First-principles data

Ag2CdSnSe2S2 (C2, monoclinic) by HSE06 hybrid DFT → calculated minimum direct band gap 1.20 eV, calculated band-gap energy (incl. SOC) 1.16 eV
Pt4Ga3I (P4/mmm, tetragonal) by r²SCAN+rVV10 → calculated electronic band gap 0.00 eV
Ca2AlSbO6 (P2_1/c, monoclinic) by r²SCAN+rVV10 → magnetic moment 0.00 μB per atom
strontium selenite (SrSeO3) (P2_1/c, monoclinic) by HSE06 hybrid DFT → calculated minimum direct band gap 5.95 eV
Sc5As3 (Pnma, orthorhombic) by r2SCAN meta-GGA → surface energy γ of the lowest-energy face in its most stable termination 1.11 J m⁻², work function Φ for the most stable facet and termination 3.59 eV
gallium(III) phosphate (GaPO4) (P2/c, monoclinic) by HSE06 hybrid DFT → volume 13.5 Å³/atom [observed: GaPO4 (P3121): volume = 12.60 Å³/atom (173 K, diffraction)]
HfCoRuGa (F-43m) by r2SCAN meta-GGA → bulk modulus 207 GPa
uranium trialuminide (UAl3) (P6_3/mmc, hexagonal) by r2SCAN meta-GGA → magnetic moment 0.00 μB per atom
Cs2Cu3Au3S4 (P-3m1, trigonal) by r²SCAN+rVV10 → formation energy from the elements -0.56 eV per atom
La3O3(O2)2 (C2/m, monoclinic) by HSE06 hybrid DFT → calculated electronic band gap 2.10 eV
HgCdS2 (I-42d, tetragonal) by DD-r²SCANH with spin-orbit coupling → lowest direct band-to-band transition energy minus band gap in DD-r2SCANH 0.00 eV
Mg3Mn2Ti5N10 (P2_1/m, monoclinic) by r2SCAN meta-GGA → magnetic moment 0.00 μB per atom
TmCu3I3Cl3 (P-31m) by HSE06 hybrid DFT (remark: 4f levels left out) → calculated minimum direct band gap 3.14 eV, calculated band-gap energy (incl. SOC) 2.71 eV
TaAsO4 (P2_1/c, monoclinic) by r2SCAN meta-GGA → magnetic moment 0.00 μB per atom
Ti4B2O11 (P2/c, monoclinic) by r2SCAN meta-GGA → formation energy from the elements -3.03 eV per atom
MnAu2TeO6 (C2, monoclinic) by r²SCAN+U → mass per unit volume 7.94 g/cc, energy above the convex hull of competing phases 42 meV per atom